We ran r²SCAN on LiAgGa2Se4 in I-42m (on the lattice of LiAgGa2S4) (remark: without LO-TO splitting) and found that its highest Γ-point phonon frequency is 520 cm-1.
When BiAlF<sub>6</sub> (bismuth aluminum fluoride) in No. 148 (P = 8 GPa) is calculated with PET-MAD-S 1.6 (machine-learned potential) (remark: without LO-TO splitting), the highest Γ-point phonon frequency is 614 cm-1.
We ran r²SCAN on AlGa<sub>2</sub>NP<sub>2</sub> in No. 156 (+1% equibiaxial strain in (0001)) (remark: without LO-TO splitting) and found that its highest Γ-point phonon frequency is 695 cm-1.
When the Zr-Pt-Cu compound Zr<sub>4</sub>PtCu in No. 97 is calculated with GGA-PBEsol (remark: without LO-TO splitting), the highest Γ-point phonon frequency is 242 cm-1.
When 1T-VSe2 in P-3m1 (-0.8% biaxial strain in the (0001) plane) is calculated with r2SCAN+D3(BJ) (remark: without LO-TO splitting), the highest Γ-point phonon frequency is 323 cm-1.
When the Ir-Cu compound IrCu in No. 221 is calculated with MACE-MPA-0 (machine-learned potential) (remark: without LO-TO splitting), the highest Γ-point phonon frequency is 211 cm-1.
We ran r²SCAN on In<sub>3</sub>NaP<sub>2</sub>S<sub>2</sub> in No. 115 (remark: without LO-TO splitting) and found that its highest Γ-point phonon frequency is 340 cm-1.
We ran HSE12s on B2 FeSi (-1% equibiaxial strain in (110)) (remark: without LO-TO splitting) and found that its highest Γ-point phonon frequency is 365 cm-1. Measurements on unstrained FeSi (cubic B20, P213) find a highest zone-centre phonon of 454 cm⁻¹ (single crystal, 4 K, far-infrared reflectivity).
When hexagonal WC in P-6m2 (+6.75% shear strain between [0001] and [11-20]) is calculated with r²SCAN (remark: without LO-TO splitting), the highest Γ-point phonon frequency is 682 cm-1.
When Sb<sub>2</sub>Se<sub>2</sub>Te in No. 160 (-3% strain along [0001], no Poisson relaxation) is calculated with rVV10 (remark: without LO-TO splitting), the highest Γ-point phonon frequency is 179 cm-1.
We ran DFT-LDA on CrAs<sub>2</sub> (chromium arsenide) in No. 187 (remark: without LO-TO splitting) and found that its highest Γ-point phonon frequency is 357 cm-1.
When ZrRhBi in F-43m (-1% biaxial strain in the (001) plane) is calculated with r²SCAN (remark: without LO-TO splitting), the highest Γ-point phonon frequency is 197 cm-1.
We ran EAM (force field) on Ta2W2Mo in I4mm (+3% uniaxial strain along [100]) (remark: without LO-TO splitting) and found that its highest Γ-point phonon frequency is 200 cm-1.
We ran GGA-PBEsol on the Ta-Rh compound TaRh<sub>2</sub> in No. 65 (-1.6% equibiaxial strain in (001)) (remark: without LO-TO splitting) and found that its highest Γ-point phonon frequency is 247 cm-1.
We ran r²SCAN on the Ag-Zn-Ga compound AgZn<sub>2</sub>Ga in No. 160 (+1.12% [1-100]/[11-20] shear strain) (remark: without LO-TO splitting) and found that its highest Γ-point phonon frequency is 205 cm-1.
We ran BEEF-vdW on the W-Rh compound WRh<sub>3</sub> in No. 194 (remark: without LO-TO splitting) and found that its highest Γ-point phonon frequency is 243 cm-1.
We ran BEEF-vdW on GeInSb<sub>2</sub> in No. 166 (remark: without LO-TO splitting) and found that its highest Γ-point phonon frequency is 112 cm-1.
We ran HSE06+D3(BJ) on 2H-VTe2 in P63/mmc (remark: without LO-TO splitting) and found that its highest Γ-point phonon frequency is 334 cm-1.
When chalcopyrite BCuSe<sub>2</sub> (uniaxial strain ε = -1.5% along [001]) is calculated with GGA-PBEsol (remark: without LO-TO splitting), the highest Γ-point phonon frequency is 589 cm-1.
When MnRhPtAl in F-43m is calculated with HSE (remark: without LO-TO splitting), the highest Γ-point phonon frequency is 277 cm-1.
We ran HISS on Fe<sub>4</sub>ZrSi<sub>3</sub> (iron zirconium silicide) in No. 123 (remark: without LO-TO splitting) and found that its highest Γ-point phonon frequency is 493 cm-1.
We ran r²SCAN on Mn<sub>2</sub>C (manganese carbide) in No. 58 (remark: without LO-TO splitting) and found that its highest Γ-point phonon frequency is 677 cm-1.
When Ag<sub>3</sub>AlGa<sub>2</sub>O<sub>6</sub> (silver aluminum gallium oxide) in No. 12 (uniaxial strain ε = -1% along [001]) is calculated with GGA-PBEsol (remark: without LO-TO splitting), the highest Γ-point phonon frequency is 671 cm-1.
We ran HSE on Rb2Ag2SeTe in P-6m2 (remark: without LO-TO splitting) and found that its highest Γ-point phonon frequency is 154 cm-1.